Simulation summary

Formula  Symmetry  System  measured  Functional  Result
Cd<sub>2</sub>SeTe  R3m  constrained to the Hg<sub>2</sub>SeTe lattice  -  MACE-MPA-0 (machine-learned potential)  isotropic shear modulus μ (Hill approximation) 12.87 GPa; Hill-averaged Young's modulus 34.13 GPa; elastic tensor component C<sub>11</sub> 54.34 GPa; elastic tensor component C<sub>12</sub> 24.01 GPa; elastic tensor component C<sub>13</sub> 19.71 GPa; elastic tensor component C<sub>33</sub> 59.58 GPa
Mo<sub>7</sub>N<sub>8</sub>Nb  P3m1  -  -  MACE-MPA-0 (machine-learned potential)  isotropic shear modulus μ (Hill approximation) 151.0 GPa; Hill-averaged Young's modulus 398.2 GPa; elastic tensor component C<sub>11</sub> 486.7 GPa; elastic tensor component C<sub>12</sub> 245.1 GPa; elastic tensor component C<sub>13</sub> 285.7 GPa; elastic tensor component C<sub>33</sub> 794.9 GPa
beta-BaCu<sub>2</sub>S<sub>2</sub>  -  -  -  PET-OMat-S (machine-learned potential)  isotropic shear modulus μ (Hill approximation) 32.08 GPa; Hill-averaged Young's modulus 83.38 GPa; elastic tensor component C<sub>11</sub> 131.4 GPa; elastic tensor component C<sub>12</sub> 34.52 GPa; elastic tensor component C<sub>13</sub> 43.57 GPa; elastic tensor component C<sub>33</sub> 117.4 GPa
BaPbHf2O6  P4/mmm  -  -  SevenNet-l3i5 (machine-learned potential)  isotropic shear modulus μ (Hill approximation) 87.26 GPa; Hill-averaged Young's modulus 221.6 GPa; elastic tensor component C<sub>11</sub> 307.6 GPa; elastic tensor component C<sub>12</sub> 88.05 GPa; elastic tensor component C<sub>13</sub> 85.17 GPa; elastic tensor component C<sub>33</sub> 309.3 GPa
Mg<sub>3</sub>O<sub>4</sub>Zn  Cmmm  -  -  rigid-ion Morse (force field)  isotropic shear modulus μ (Hill approximation) 103.6 GPa; Hill-averaged Young's modulus 259.1 GPa; energy relative to the P3m1 phase -128.2 meV/atom; Voigt-Reuss-Hill Poisson ratio ν<sub>VRH</sub> 0.251; polycrystalline longitudinal elastic wave velocity v<sub>l</sub> 8.353 km/s; polycrystalline transverse sound velocity 4.817 km/s
In<sub>2</sub>SSe  R3m  -  -  PET-MAD-S 1.6+D3(BJ) (machine-learned potential)  isotropic shear modulus μ (Hill approximation) 16.16 GPa; Hill-averaged Young's modulus 41.28 GPa; elastic tensor component C<sub>11</sub> 75.43 GPa; elastic tensor component C<sub>12</sub> 27.08 GPa; elastic tensor component C<sub>13</sub> 13.52 GPa; elastic tensor component C<sub>33</sub> 38.83 GPa
BaGePPd<sub>2</sub>  P4mm  -  -  PET-MAD-S 1.6 (machine-learned potential)  isotropic shear modulus μ (Hill approximation) 39.81 GPa; Hill-averaged Young's modulus 100.8 GPa; elastic tensor component C<sub>11</sub> 145.7 GPa; elastic tensor component C<sub>12</sub> 44.66 GPa; elastic tensor component C<sub>13</sub> 51.52 GPa; elastic tensor component C<sub>33</sub> 82.20 GPa
MgO<sub>3</sub>Ti  C2/c  -  MgO3Ti (R-3): Debye temperature 687 K (from elastic constants, from the density and sound velocities measured by Liebermann); MgO3Ti (ilmenite structure, R-3): longitudinal speed of sound 8.38 km/s (polycrystal), transverse speed of sound 4.49 km/s (polycrystal)  MACE-MPA-0 (machine-learned potential)  isotropic shear modulus μ (Hill approximation) 40.56 GPa; Hill-averaged Young's modulus 106.7 GPa; Voigt-Reuss-Hill Poisson ratio ν<sub>VRH</sub> 0.315; polycrystalline longitudinal elastic wave velocity v<sub>l</sub> 6.974 km/s; polycrystalline transverse sound velocity 3.623 km/s; Debye temperature from elastic constants 514.5 K